Calculated properties

Mn4As3 (#12) by HSE06 hybrid DFT (remark: not the ground state) → calculated Eg 0.00 eV
NbSn2Te6 (#12) by HSE06+D3(BJ) → calculated Eg 0.00 eV
InLu5N6 (#12), at the lattice parameters of LaLu5N6 by HSEsol → calculated Eg 1.78 eV
Zn3SeTe2 (#119) by PET-MAD-S 1.6 (machine-learned potential) → elastic tensor component C44 35.59 GPa, Poisson's ratio (Hill) 0.276, longitudinal sound velocity vl (polycrystalline) 3.932 km/s, shear sound speed (polycrystalline) 2.186 km/s, Debye temperature from elastic constants 243.1 K
Al2SSe2 (#109) by rSCAN (remark: doubtful: it includes the strain energy of another functional's geometry) → E_form -1.07 eV atom⁻¹
diphosphorus trioxide (P2O3) (#36) by PBEsol+D3(BJ) → cell volume per atom 14.1 Å3/atom; vs lab value: P2O3 (P21/m): volume 16.60 Å³/atom (diffraction)
Cs2PbF6 (#225) by DFT (PBEsol) → VRH shear modulus G 5.01 GPa, Hill-averaged Young's modulus 13.31 GPa, elastic tensor component C11 19.66 GPa, elastic tensor component C12 9.51 GPa, elastic tensor component C44 4.97 GPa
ordered LuIn0.5Ga0.5 (#123) by DFT (PBEsol) → cell volume per atom 22.1 Å3/atom
VPt2S3Se3 (#8), at the lattice parameters of SnPt2S3Se3 by PBEsol+DMFT → largest long-lived d-shell local moment in the paramagnetic state 1.952 Bohr magnetons, largest equal-time local magnetic moment of any d shell 2.485 Bohr magnetons, quasiparticle mass enhancement 2.895
K2Ag3Br5 (C2/m) by TPSS → calculated min. direct gap 2.247 eV
BiTl2FeO6 (#1), spiral magnetic structure, 120° turn angle by AM05 → total magnetic moment per atom 0.00 Bohr magnetons per atom
ordered GeSe0.5Te0.5 (#8) by r2SCAN meta-GGA (remark: doubtful) → CBM effective mass 0.21 m_e